Computed values

monoclinic C₄H₆N₆O₃ (space group C2/c) (at 4 GPa) was studied in HSE06+D3, where its cell volume per atom equals 8.1 Å3/atom. When C4H6N6O3 (C2/c) at ambient pressure is measured, the volume is 9.76 Å³/atom (100 K, diffraction). TaRhNi4 (space group F-43m) (-1% biaxial strain in the (111) plane) was studied in PET-OMat-S (machine-learned potential), where its cell volume per atom equals 12.1 Å3/atom. Within hybrid DFT (HSE06), orthorhombic Li₂TaNbO₆ (space group Imm2) is found to have a cell volume per atom of 12.3 Å3/atom. rhombohedral CaTcF₆ (space group R3̄) (-1% biaxial strain in the (0001) plane) was studied in PET-MAD-S 1.6 (machine-learned potential), where its cell volume per atom equals 18.2 Å3/atom. rhombohedral AuScO₂ (space group R3̄m) was studied in DFT-PBEsol, where its cell volume per atom equals 13.5 Å3/atom. Within DFT-PBEsol, tetragonal Ba₂IrCuO₆ (space group I4/m) (+1% biaxial strain in the (100) plane) is found to have a cell volume per atom of 13.3 Å3/atom. orthorhombic Zr₂Mo₂CN₃ (space group Imm2) was studied in DFT-PBEsol, where its cell volume per atom equals 11.2 Å3/atom. Within DFT-PBEsol, orthorhombic Mg₂PN₃ (space group Cmc2₁) (-1.2% biaxial strain in the (100) plane) is found to have a cell volume per atom of 10.6 Å3/atom. Experiment gives unstrained Mg2PN3 (Cmc21) a volume of 10.87 Å³/atom (diffraction). rhombohedral NiSnBi (space group R3̄m) was studied in HSE06+D3(BJ), where its cell volume per atom equals 21.4 Å3/atom. Mn5Ir (space group Cmmm) was studied in DFT-PBEsol, where its cell volume per atom equals 11.5 Å3/atom. Within DFT-PBEsol, rhombohedral Sb₆AlN₃As₄ (space group R3m) is found to have a cell volume per atom of 20.6 Å3/atom. Within SevenNet-l3i5 (machine-learned potential), KCd2BO3F2 (space group R32) is found to have a cell volume per atom of 21.1 Å3/atom.